MgPb2S2Se (I4/mmm), at 4 GPa by DFT-r2SCAN => calculated smallest direct gap 1.459 eV
Ag5Al (P4/mmm, no. 123), uniaxial strain ε = +1.5% along [100] by DFT-HSE06 => density of states within about 0.2 eV of the Fermi level 0.244 states/eV per atom, energy relative to the unstrained cell 1.399 meV/atom, uniaxial stress, positive in tension 1.703 GPa
MgWSe4 (P2/c, no. 13) by LDA+SOC => density of states within about 0.4 eV of the Fermi level 0.341 states/eV per atom
ordered In0.375Ga0.625P0.25As0.75 (R3m, no. 160), -0.8% (0001) biaxial strain by MACE-MPA-0+D3(BJ) (machine-learned potential) => volume 24.1 Å³/atom
n = 2 Ruddlesden–Popper Sr3Ti2O7, +1.6% (001) biaxial strain by rigid-ion Morse (force field) => volume 13.4 Å³/atom [experiment: unstrained Sr3Ti2O7 (I4/mmm): volume = 12.92 Å³/atom (diffraction)]
TiSn2O6 (P-31m, no. 162) by RPA@r2SCAN => formation energy -2.20 eV/atom
HfCoNiSi3 (R3m, no. 160), -0.5% (0001) biaxial strain by DFT-HSE06 => volume 14.3 Å³/atom
RuCuZn2 (P4/mmm) by DFT (LDA) => density of states within about 0.2 eV of the Fermi level 0.382 states/eV per atom, mean Fermi velocity 4.762 10⁵ m/s
Ba2AuCu (P4/mmm, no. 123) by DFT-PBEsol (remark: without LO-TO splitting) => highest zone-center phonon 101 cm-1
ordered GeI0.75Br1.25 (Cm, no. 8) by r2SCAN+rVV10 => volume 32.2 Å³/atom
Cu3Sn (P6_3/mmc, no. 194), +1% (0001) biaxial strain by DFT (LDA) => density of states within about 0.2 eV of the Fermi level 0.278 states/eV per atom, energy relative to the unstrained cell 1.576 meV/atom, mean in-plane stress, positive in tension 1.780 GPa
HfTi2SiO8 (Cmm2), at 4.5 GPa by DFT-r2SCAN => volume 10.1 Å³/atom
Sr2AuSi (Amm2) by DFT-r2SCAN => density of states within about 0.2 eV of the Fermi level 0.518 states/eV per atom, mean Fermi velocity 3.730 10⁵ m/s, Drude plasma energy (mean over directions) 2.800 eV, resistivity times mean free path, ρλ (mean over directions) 29.25 10⁻¹⁶ Ω m²
Cr3Si-type V3Pt, +1.6% (001) biaxial strain by CHGNet 0.3.0 (machine-learned potential) (remark: without LO-TO splitting) => highest zone-center phonon 167 cm-1
NiPtBr6 (R-3) by PBEsol+SOC (remark: not the ground state) => largest spin moment on one atom 1.193 μB, largest orbital moment on one atom, in size 0.114 μB
MgBeSi2P4 (I-4, no. 82) by DD-PBE0 => calculated band gap 1.93 eV
BeZn2HgTe4 (P-42m, no. 111) by PET-OMat-S (machine-learned potential) => formation energy -0.34 eV/atom
NiSnO3 (R-3, no. 148), uniaxial strain ε = -0.75% along [11-20] by PET-OMat-S (machine-learned potential) => energy relative to the unstrained cell 0.437 meV/atom, uniaxial stress, positive in tension -1.583 GPa
BaPdAg2 (R-3m) by DFT-HSE06 (remark: without LO-TO splitting) => highest zone-center phonon 159 cm-1
CsNa2InCl6 (R3, no. 146) by DFT-PBEsol => static dielectric constant 7.5
Au3Al (P-6m2, no. 187) by DFT-HSE06 => volume 17.1 Å³/atom
FrBiF6 (R-3, no. 148) by DFT-r2SCAN (remark: without LO-TO splitting) => highest zone-center phonon 549 cm-1
Ga2AlP2As (I-4m2, no. 119), -2.25% (001) biaxial strain by PET-OMAD-S (machine-learned potential) => volume 20.6 Å³/atom
Cs2HfF6 (P-3m1, no. 164) by DFT-PBEsol (remark: without LO-TO splitting) => highest zone-center phonon 572 cm-1
AlSiP (P3m1, no. 156) by DFT-r2SCAN => formation energy -0.44 eV/atom
HfCuP (P-6m2, no. 187) by DFT-r2SCAN => calculated band gap 0.00 eV
Hf2TaCN2 (I4/mmm, no. 139) by optB88-vdW => density of states within about 0.2 eV of the Fermi level 0.267 states/eV per atom
NbPt (Pmma, no. 51) by optB88-vdW => formation energy -0.66 eV/atom
SrNi2In2 (I4/mmm) by BLYP => density of states within about 0.2 eV of the Fermi level 0.766 states/eV per atom
Ca6SnO8 (Fm-3m, no. 225), under 1.5 GPa by DFT-r2SCAN => volume 14.3 Å³/atom
Sr2Cu2SiGe (P-6m2) by DFT-HSE06 => calculated band gap 0.00 eV
CaZn3SeTe3 (R3m, no. 160), under 2 GPa by DFT-r2SCAN => volume 29.1 Å³/atom